Crystal  Space group  Theory  Result  lab value
V3W(PO4)6  P1  r2SCAN+U  electron mass (at 17° from [1−1−1]) 20 m_e; electron mass (at 16° from [110]) 22 m_e; electron mass (at 22° from the normal to the ab plane) 33 m_e  -
Rb4PaF10  C2/m  DFT (r2SCAN)  electron mass (along b) 4.2 m_e  -
K3EuSb2O6  P-3m1  DFT (r2SCAN)  electron mass (in the ab plane) 5.0 m_e; electron mass (along c) 34 m_e  -
bismuth telluride bromide (BiTeBr)  P3m1  r2SCAN+rVV10  electron mass (in the ab plane) 0.17 m_e; electron mass (along c) 0.79 m_e  electron mass = 0.16 m_e (in the basal plane, Shubnikov-de Haas oscillations)
Cs2PdTeS  Imm2  r2SCAN+rVV10  electron mass (along a) 0.71 m_e; electron mass (along c) 1.0 m_e; electron mass (along b) 4.5 m_e  -
C12H8Br2O  Ccc2  r2SCAN+rVV10  electron mass (along a) 2.1 m_e; electron mass (along c) 3.0 m_e; electron mass (along b) 13 m_e  -
CuCdSnO4  Imma  DFT (r2SCAN)  electron mass (along b) 0.25 m_e; electron mass (along a) 0.29 m_e; electron mass (along c) 0.31 m_e  -
Cu2CdGeTe2Se2  C2  r2SCAN+rVV10  electron mass (normal to the bc plane) 0.054 m_e; electron mass (along b) 0.071 m_e; electron mass (along c) 0.071 m_e  -
Cu3Ga3SiSe8  P-4  DFT (r2SCAN)  electron mass (in the ab plane) 0.15 m_e; electron mass (along c) 0.19 m_e  -
Eu5(BO3)3F  Pnma  DFT (r2SCAN)  electron mass (along a) 0.60 m_e; electron mass (along b) 0.67 m_e; electron mass (along c) 0.80 m_e  -
Tl3Er2SbS6  C2/m  r2SCAN+rVV10  electron mass (at 6° from [10−1]) 0.16 m_e; electron mass (along [101]) 0.40 m_e; electron mass (along b) 0.43 m_e  -
La7TcCl12  R-3  r2SCAN+rVV10  electron mass (in the ab plane) 9.2 m_e; electron mass (along c) 0.30 m_e  -
CsYNiCl6  P312  r2SCAN+U+rVV10  electron mass (in the ab plane) 27 m_e  -
C7H12O4  C2  r2SCAN+rVV10  electron mass (at 6° from c) 5.4 m_e; electron mass (along b) 14 m_e; electron mass (at 6° from the normal to the bc plane) 19 m_e  -
BaTeSe3  P2_1/m  r2SCAN+rVV10  electron mass (at 3° from a) 0.21 m_e; electron mass (along b) 0.38 m_e; electron mass (at 3° from the normal to the ab plane) 1.1 m_e  -
Rb2Pd3PtO6  R-3m  DFT (r2SCAN)  electron mass (in the ab plane) 4.4 m_e; electron mass (along c) 7.6 m_e  -
RbPaWO6  Imma  DFT (r2SCAN)  electron mass (along a) 0.61 m_e; electron mass (along c) 1.2 m_e; electron mass (along b) 2.3 m_e  -
Ba3SnTa2O9  P-3m1  DFT (r2SCAN)  electron mass (in the ab plane) 1.9 m_e; electron mass (along c) 4.7 m_e  -
SrZnAsO  P-3m1  DFT (r2SCAN)  electron mass (in the ab plane) 0.12 m_e; electron mass (along c) 2.2 m_e  -
C12H24HgI2O6  C2/m  r2SCAN+rVV10  electron mass (at 2° from c) 0.41 m_e; electron mass (along b) 4.8 m_e; electron mass (at 2° from the normal to the bc plane) 10 m_e  -
Ba2InIrO6  C2/m  DFT (r2SCAN)  electron mass (along b) 2.5 m_e; electron mass (at 13° from the normal to the ab plane) 4.6 m_e; electron mass (at 13° from a) 6.8 m_e  -
C8H12NNaO10  P-1  r2SCAN+rVV10  electron mass (at 3° from [1−10]) 3.1 m_e; electron mass (at 2° from [110]) 8.5 m_e  -
C6H4N4O2Zn  P2_12_12_1  r2SCAN+rVV10  electron mass (along b) 4.3 m_e; electron mass (along c) 9.9 m_e; electron mass (along a) 14 m_e  -
Cs2LiCu3F12  R-3m  DFT (r2SCAN)  electron mass (in the ab plane) 11 m_e  -